orthorhombic W₃VSe₈ (Pmm2, no. 25) by r2SCAN+D3(BJ) → density 8.398 g/cm³, avg. NN distance r_NN 2.510 angstrom, lattice parameter along the a axis 3.303 angstrom, lattice parameter b 12.90 angstrom, cell parameter along the c axis 5.730 angstrom, ⟨d_NN⟩ (V site, 6-fold coordination) 2.484 angstrom
rhombohedral Ga₄Ir₂Sc (R3̄m, no. 166) by PBEsol → volume per atom 16 Å3/atom
tetragonal ordered Mg₀.₅Cd₀.₅Zn₂Rh₄Sn (I4/mmm, no. 139), lattice fixed to that of MgCdRh₈Zn₄Ge₂ by r2SCAN → compression modulus 229 GPa
Mn4Rh4Ir3PtSi4 (P-43m) by LDA (remark: doubtful: it includes the strain energy of another functional's geometry) → ΔE_f -0.4 eV per atom
tetragonal GaPtMg (I4mm, no. 107) by MS0 → DOS near E_F (about ±0.2 eV) 0.260 states/eV per atom, average electron speed at the Fermi level 8.611 10⁵ m/s
orthorhombic C₄H₁₀N₂O₄ (P2₁2₁2₁, no. 19), (001) in-plane biaxial strain of -1.5% by r2SCAN+D3(BJ) → volume per atom 8 Å3/atom; vs experimental value: unstrained C4H10N2O4 (P212121): volume = 8.11 Å³/atom (diffraction)
monoclinic YMg₅ (C2/m, no. 12) by PBEsol → calculated bandgap energy 0.0 eV
tetragonal Ga₃NbTa₄ (I4/mmm, no. 139) by LDA → DOS near E_F (about ±0.2 eV) 0.470 states/eV per atom
InBiSe2 (R3m), +1% uniaxial strain along [1-100] by DSH (remark: doubtful: the k-points may have missed a band edge, or a crossing of bands) → calculated bandgap energy 0.6 eV
ilmenite-type zinc metastannate by r2SCAN → median optical transition energy 9.107 eV
γ-tungsten trioxide, (010) biaxial strain, ε_∥ = +1.5%, ε_⊥ = 0 by HSE06 → average electron effective mass 0.37 m0; vs experimental value: unstrained WO3 (P21/c): electron mass = 0.9 m_e (298 K, approximate value)
trigonal Al₄AuNi (P3m1, no. 156) by PET-OMat-S (machine-learned potential) → ΔE_f -0.2 eV per atom